First-principles data

Task: estimate the DFT (PBEsol) result for cubic LaPtSb [F-43m].
Answer: formation energy -1.2 eV atom⁻¹

Q: What does PET-MAD-S 1.6 (machine-learned potential) give for orthorhombic TaNbSb2 [Pmm2]?
A: The formation energy is -0.1 eV atom⁻¹.

Task: estimate the MACE-MPA-0 (machine-learned potential) result for famatinite-type Cu3AsSe4.
Answer: formation energy -0.2 eV atom⁻¹
Experiment gives it a formation enthalpy of -150 kJ/mol (at 298 K, by electromotive force measurements).

Task: estimate the MS-PBEl result for trigonal Ba3Sc2ZrS9 [P-3m1] (remark: doubtful: it includes the strain energy of another functional's geometry).
Answer: formation energy -1.8 eV atom⁻¹

Task: estimate the optB86b-vdW result for tetragonal BaAu3Si [I4mm] (remark: doubtful: it includes the strain energy of another functional's geometry).
Answer: formation energy -0.6 eV atom⁻¹

Task: estimate the vdW-DF-cx result for tetragonal MgNaAgSnS4 [I-4].
Answer: formation energy -0.9 eV atom⁻¹

Task: estimate the DFT-LDA result for orthorhombic CdHg2S2Se [Cmc21] (remark: doubtful: it includes the strain energy of another functional's geometry).
Answer: formation energy -0.3 eV atom⁻¹

Q: What does DFT-LDA give for monoclinic K2HSeI [P21/m]?
A: The formation energy is -1.3 eV atom⁻¹.

Task: estimate the SevenNet-0 (machine-learned potential) result for monoclinic TaNiSi [C2/m].
Answer: formation energy -0.6 eV atom⁻¹

Q: What does DFT-LDA give for tetragonal cadmium silicon arsenide [P-4m2] (remark: doubtful: it includes the strain energy of another functional's geometry)?
A: The formation energy is 0.0 eV atom⁻¹.
As measured, CdSiAs2 (I-42d) has a formation enthalpy of -74.5 kJ/mol, or -0.193 eV/atom.

Task: estimate the HSE06 hybrid DFT result for monoclinic Sn3Ge2Pb7 [Cm].
Answer: formation energy 0.2 eV atom⁻¹

Task: estimate the SevenNet-l3i5 (machine-learned potential) result for hexagonal TiIrGe [P-6m2].
Answer: formation energy -0.6 eV atom⁻¹